tetragonal MgGeO2 (P4/nmm) by DFT-LDA => effective mass of electrons 0.48 m_e
monoclinic WMo3 (P2/m), +1.5% biaxial strain parallel to (001) by DFT (PBE) => average DOS within approximately ±0.2 eV of the Fermi level 0.579 states/eV per atom
Mg3Zn2O5 (C2/m) by DFT (PBE) => effective mass of electrons 0.28 m_e
trigonal InGa3Se4 (P3m1) by GW (G0W0@PBE) => theoretical lowest direct band-gap energy E_dir 1.494 eV
monoclinic PtSTe (Cm), uniaxial strain ∥ [010]: +3%, transverse dimensions constant by DFT (PBEsol) => average DOS within approximately ±0.4 eV of the Fermi level 0.301 states/eV per atom, total energy per atom referenced to zero strain 9.641 meV per atom, stress along the uniaxial loading direction (positive for tension) 4.648 GPa
Hf3W3Ti2C4 (P3m1) by SevenNet-l3i5 (machine-learned potential) => average volume per atom 14.3 Å^3/atom
cubic In3GaBi4 (P-43m) by DFT (PBE) => average volume per atom 38.5 Å^3/atom
Ti3NiSi4 (Pm) by revPBE => average DOS within approximately ±0.2 eV of the Fermi level 0.480 states/eV per atom
rhombohedral Cd2AsI (R3m) by DFT (PBEsol) => formation energy -0.26 eV per atom
trigonal Co6Pd (P-3m1), -0.75% biaxial strain parallel to (0001) by DFT (PBEsol) => maximum site-projected spin moment 1.710 Bohr magnetons, total energy per atom referenced to zero strain 1.954 meV per atom, mean in-plane normal stress in the tension-positive convention -3.819 GPa
cubic Ho3Tb5Ni2Tl2 (F-43m) by DFT (PBE) => cell length a 13.59 angstrom
rutile SnO2 (P42/mnm) by GW (G0W0@PBE) => theoretical band gap 2.44 eV [experiment: optical gap = 3.63 eV (powder, diffuse reflectance)]
rock-salt ScSb (Fm-3m), under uniaxial strain of +2% in the [001] direction by DFT (PBE) => average DOS within approximately ±0.2 eV of the Fermi level 0.181 states/eV per atom, mean Fermi speed 6.901 10⁵ m/s
ScNaF4 (R-3m) by WC => theoretical band gap 6.11 eV
rutile NiF2 (P42/mnm), -1.6% biaxial strain parallel to (001) by r2SCAN meta-GGA => strain perpendicular to the (001) plane 1.414 %
Al2PAs (R3m), +2.4% biaxial strain in the (0001) plane by r2SCAN meta-GGA => total energy per atom referenced to zero strain 13.88 meV per atom, mean in-plane normal stress in the tension-positive convention 4.144 GPa
trigonal InAl5N5Sb (P3m1), (0001) plane strained biaxially by +2%, remaining dimensions unchanged by r2SCAN meta-GGA => average DOS within approximately ±0.4 eV of the Fermi level 0.107 states/eV per atom, total energy per atom referenced to zero strain 10.88 meV per atom, mean in-plane normal stress in the tension-positive convention 6.040 GPa
monoclinic Ga6AlN7 (C2/m) by DFT (PBE) => density 6.755 g/cm3, average nearest-neighbor distance ⟨dNN⟩ 2.099 angstrom, cell length a 9.488 angstrom, b 4.239 angstrom, c 6.709 angstrom, β angle of the conventional unit cell 98.12 degrees
monoclinic Cd6S3Se2Te (Cm), under uniaxial strain of +0.5% in the [100] direction by DFT-LDA => average volume per atom 26.6 Å^3/atom
NaMgLaMoO6 (F-43m) by vdW-DF-cx => average volume per atom 12.0 Å^3/atom
cubic LuGa3 (Pm-3m) by PBE+D4 => average DOS within approximately ±0.2 eV of the Fermi level 0.377 states/eV per atom, mean Fermi speed 8.121 10⁵ m/s
orthorhombic Co3Ni3Cd2N2 (Pmmm) by PET-OMat-S (machine-learned potential) => formation energy -0.04 eV per atom
PtSn4 (Ccce), -1.2% biaxial strain in the (001) plane by PET-MAD-S 1.6 (machine-learned potential) => average volume per atom 23.7 Å^3/atom [experiment: unstrained PtSn4 (Ccce): volume = 23.39 Å³/atom (diffraction)]
tetragonal Sr2ScTaO6 (P4/mmm) by MACE-MPA-0 (machine-learned potential) => G_Hill 88.26 GPa, Hill Young's modulus EH 222.0 GPa, elastic stiffness constant C11 318.4 GPa, elastic stiffness constant C12 80.98 GPa, elastic stiffness constant C13 75.31 GPa, elastic stiffness constant C33 278.4 GPa